Computed values

At the PBE level, hexagonal Fe3 Hf2 Si1 (P6_3/mmc) shows an a-axis length of 4.951 Å and a unit-cell edge length c of 7.968 Å.
Experimentally, Cu1 Na2 P1 (Cmcm) has a = 8.67, b = 6.98, c = 5.3 Å (on the paper's own axes). At the PBEsol level, orthorhombic Cu1 Na2 P1 (Cmcm) (ε_[100] = -1.2%, uniaxial) shows an a-axis length of 8.528 Å, a b of 6.889 Å, a unit-cell edge length c of 5.188 Å, a crystal density of 3.062 g cm⁻³, an average nearest-neighbour interatomic distance of 2.559 Å and a shortest bond length from Na to its first coordination sphere of 2.899 Å.
When unstrained ZrS (P4/nmm) is measured, a = 3.55, c = 6.31 Å (diffraction). At the LDA level, tetragonal zirconium monosulfide (ZrS) (P4/nmm) (ε_biax = -2.25% in the (001) plane) shows an a-axis length of 3.480 Å and a crystal density of 6.134 g cm⁻³.
According to r²SCAN, SnWO5 (Pmm2) (at 4 GPa) has an a-axis length of 3.794 Å, a b of 13.31 Å, a unit-cell edge length c of 3.803 Å, a crystal density of 6.614 g cm⁻³, an average nearest-neighbour interatomic distance of 1.876 Å and a shortest bond length from O to its first coordination sphere of 1.773 Å.